## In2Ga2STe5 (Cm), +3% equibiaxial strain in (100)
HSE06 results
theoretical minimum direct band gap: 0.824 eV
elastic strain energy: 9.533 meV per atom
direction-averaged in-plane stress σip (positive for tension): 1.501 GPa

## Hf3SSe3Te2 (Cm)
HSE12s results
theoretical minimum direct band gap: 0.676 eV

## chalcopyrite AgAlTe2, +1.5% equibiaxial strain in (100)
HSE06 results
theoretical minimum direct band gap: 2.026 eV
direction-averaged hole mass mh (harmonic mean): 0.352 m0
elastic strain energy: 2.227 meV per atom
direction-averaged in-plane stress σip (positive for tension): 0.775 GPa
observed: unstrained AgAlTe2 (I-42d): band gap 2.3 eV

## BaMg2P2O8 (P-3), -1% biaxial strain in the (0001) plane
HSE03 results
theoretical minimum direct band gap: 6.453 eV

## B-Ta2O5, +0.75% strain applied along the [100] axis
LDA results
theoretical minimum direct band gap: 3.197 eV
observed: unstrained Ta2O5 (Amm2): band gap 4.0 eV (powder, diffuse reflectance)

## wurtzite-derived BeSiN2, +1.5% equibiaxial strain in (001)
HSE06 results
theoretical minimum direct band gap: 6.736 eV
direction-averaged hole mass mh (harmonic mean): 0.703 m0
elastic strain energy: 6.790 meV per atom
direction-averaged in-plane stress σip (positive for tension): 8.646 GPa

## β-BeO, -1% strain applied along the [100] axis
HSE06 results
theoretical minimum direct band gap: 9.262 eV
direction-averaged hole mass mh (harmonic mean): 1.132 m0
elastic strain energy: 0.700 meV per atom
tension-positive uniaxial stress: -2.887 GPa
observed: unstrained BeO (P63mc): band gap 10.6 eV

## Pb2ScBiSn2O9 (Cmmm)
HSE06 results
theoretical minimum direct band gap: 3.125 eV
median of the optical transition energies: 6.713 eV

## CsRbPtH4 (I-4m2), +1% strain applied along the [100] axis
PBEsol results
theoretical minimum direct band gap: 2.657 eV

## Ti4PtS10 (C2/m), +3% biaxial strain in the (001) plane, other dimensions held
vdW-DF-C09 results
theoretical minimum direct band gap: 0.379 eV

## Fr4K2ICl5 (P-3m1), at 4 GPa
PBEsol results
theoretical minimum direct band gap: 3.271 eV

## C17H22B10 (P-1), at 1 GPa
PBE0 results
theoretical minimum direct band gap: 3.487 eV

## GaAlPAs (Pmm2), +1.5% equibiaxial strain in (100)
QSGW results
theoretical minimum direct band gap: 2.234 eV

## Cl (Pbca), under an applied pressure of 6 GPa
HSE06+D3 results
theoretical minimum direct band gap: 3.485 eV
direction-averaged hole mass mh (harmonic mean): 1.786 m0

## CdSnSTe (P2_1/m), cell parameters taken from PbSnSTe
HSE06 results
theoretical minimum direct band gap: 0.660 eV

## In3Al3P4As2 (P3m1)
PBEsol+D3 results
theoretical minimum direct band gap: 0.909 eV

## Al2TaPO8 (Cmmm), under an applied pressure of 6 GPa
PBEsol results
theoretical minimum direct band gap: 1.372 eV

## Ca2SnO4 (Pbam)
HSE06 results
theoretical minimum direct band gap: 4.582 eV
observed: band gap 5.05 eV

## Ge2S3H2 (R-3)
r2SCAN results
theoretical minimum direct band gap: 2.999 eV

## C6H6IP (P2_1/m), -2.4% strain applied along the [010] axis
HSE06+D3 results
theoretical minimum direct band gap: 3.898 eV

## tetragonal CHN (I4mm), at 2 GPa
HSE06+D3 results
theoretical minimum direct band gap: 8.151 eV

## RbScTe2 (P6_3/mmc)
HSE06 results
theoretical minimum direct band gap: 2.296 eV
direction-averaged hole mass mh (harmonic mean): 0.354 m0

## BaScGeF (P4/nmm)
PBEsol results
theoretical minimum direct band gap: 0.558 eV

## Hf4ZrS6Se4 (P3m1), at 0.5 GPa
HSE06+D3 results
theoretical minimum direct band gap: 2.037 eV